First-principles data

Experimentally, unstrained Ag3Sn (Pmmn) has a volume of 18.49 Å³/atom (diffraction). Calculations on orthorhombic Ag3Sn (-1% isotropic strain within the (001) plane) with MACE-MPA-0 (machine-learned potential) yield an atomic volume of 19.3 A^3/atom.
Calculations on Ba5P4 [Cmce, no. 64] (+3% isotropic strain within the (001) plane) with DFT (PBEsol) yield a strain-induced change in total energy of 13.25 meV/atom and an average in-plane stress (σxx + σyy)/2 (tensile > 0) of 2.169 GPa.
Experimentally, unstrained CaSnO3 (R-3) has a = 5.487, c = 15.287 Å (diffraction). Experimentally, unstrained CaSnO3 (perovskite type, Pnma) has a density of 5.572 g/cm³ (X-ray cell volume). Calculations on ilmenite-type calcium stannate (-1% isotropic strain within the (0001) plane) with DFT (r2SCAN) yield a cell length a of 5.447 Å, a unit cell dimension c of 15.44 Å, a calculated density of 5.193 g/cm3, a mean nearest-neighbor separation of 2.092 Å, a shortest O nearest-neighbour distance of 2.046 Å and a longest O–X distance (X = first-shell neighbor) of 2.453 Å.
Calculations on Zr8Co2NiPd [P422, no. 89] with DFT (r2SCAN) yield a calculated density of 7.494 g/cm3, a mean nearest-neighbor separation of 2.707 Å, a cell length a of 6.444 Å, a unit cell dimension c of 5.404 Å, an average distance from Ni to its 10 nearest neighbors of 2.709 Å and an average distance from Pd to its 10 nearest neighbors of 2.785 Å.
Calculations on BaSrPtBr [P21/m] with optB88-vdW yield an electronic DOS in a window of about ±0.2 eV centered on the Fermi energy of 0.388 states/eV per atom.
With hybrid DFT (HSE06), we obtain for PbB2SiO6 [R-3, no. 148] a CBM effective mass of 1.38 mₑ.
With r²SCAN+SOC, we obtain for TiPtS2Te2 [P3m1] an electronic DOS in a window of about ±0.2 eV centered on the Fermi energy of 0.566 states/eV per atom, a maximum spin magnetic moment on a single atom of 0.263 μ_B and a maximum magnitude of the site-projected orbital moment of 0.003 μ_B.
With DFT (PBEsol), we obtain for YZrPd2 [Amm2, no. 38] (remark: without LO-TO splitting) a highest phonon wavenumber at q = 0 (without LO–TO splitting) of 185 cm^-1.